When a neutral vacancy on the Ta sublattice (VTa) (site 3 of 3) in monoclinic Ta<sub>6</sub>Nb<sub>2</sub>CN<sub>3</sub> in P2/m, #10 (24-atom cell) is calculated with DFT-r2SCAN, the density of states within about 0.4 eV of the Fermi level is 0.400 states/eV per atom.
We ran DFT-r2SCAN on a neutral vacancy on the Te sublattice (VTe) (5-fold site) in tetragonal Ca<sub>6</sub>LaTe<sub>8</sub> in I4/mmm, #139 (30-atom cell) and found that its density of states within about 0.4 eV of the Fermi level is 0.002 states/eV per atom.
When Y at the Cd position (YCd) in chalcopyrite CdGeAs<sub>2</sub> in I-42d, #122 (1 in 10) is calculated with DFT-r2SCAN, the theoretical widest gap near the Fermi level is 0.228 eV and the theoretical gap between filled and empty levels is 0.000 eV. In experiments on undoped CdGeAs2 (I-42d), the band gap is 0.57 eV.
We ran DFT (LDA) on rhombohedral NiAgAl<sub>3</sub> (11-20) in R3m, #160 (4.2 Å film) (remark: doubtful: the cells may differ in a second way, such as a distortion that only some of them made, so their differences needn't come from the stated change) and found that its density of states within about 0.2 eV of the Fermi level is 0.720 states/eV per atom.
When tetragonal FeZn<sub>2</sub> (110) in I4/mmm, #139 (5.5 Å film) is calculated with MACE-MPA-0 (machine-learned potential), the surface energy is 1.23 J/m2.
When a nanosheet of monoclinic MgCd<sub>2</sub>Cl<sub>6</sub> in C2/m, #12 (1 layer) is calculated with rVV10, the electron affinity is 4.19 eV.
We ran DFT-HSE06 on rhombohedral VTlF<sub>2</sub> in R-3m, #166 and found that its theoretical band gap is 0.00 eV.
When As at the O position (AsO) in monoclinic AgNCO in P2<sub>1</sub>/m, #11 (1 in 8) is calculated with DD-PBE0, the theoretical widest gap near the Fermi level is 2.007 eV, the theoretical gap between filled and empty levels is 1.917 eV, the net spin moment of the cell is 1 μB and the largest spin moment on one atom is 0.295 μB.
When Pb at the Sb position (PbSb) (site 4 of 4) in monoclinic Sb<sub>4</sub>Te<sub>3</sub> in C2/m, #12 (1 in 24) is calculated with r²SCAN+D3(BJ), the substitution energy is -0.65 eV.
We ran DFT-PBEsol on rhombohedral La<sub>2</sub>Rh (11-20) in R-3m, #166 (10.6 Å film) and found that its work function is 3.02 eV.
We ran DD-r²SCANH on a neutral vacancy on the Se sublattice (VSe) (site 1 of 3) in monoclinic Ga<sub>8</sub>TeSe<sub>3</sub>S<sub>4</sub> in Pm, #6 (32-atom cell) and found that its theoretical widest gap near the Fermi level is 1.187 eV and its theoretical gap between filled and empty levels is 1.187 eV.
When a neutral vacancy on the Pt sublattice (VPt) in tetragonal IrPt in P4/nmm, #129 (32-atom cell) is calculated with DFT-HSE06, the density of states within about 0.4 eV of the Fermi level is 0.797 states/eV per atom.
We ran DFT-HSE06 on the (001) surface of Pd5Al2 in C2/c (7.1 Å film) and found that its density of states within about 0.2 eV of the Fermi level is 0.281 states/eV per atom.
When a sheet of TaTe2 in R3m (1 layer) is calculated with rVV10, the density of states within about 0.2 eV of the Fermi level is 0.995 states/eV per atom.
When BaSr3Hf2Se8 in Pm is calculated with DFT-PBEsol, the hole mass (harmonic mean over directions) is 1.146 m_e.
When a neutral Ca-on-Ga antisite in BaCaPt2Ga2 in P-3m1 (24-atom cell, from the pure elements) is calculated with r²SCAN+SOC, the formation energy is 1.03 eV.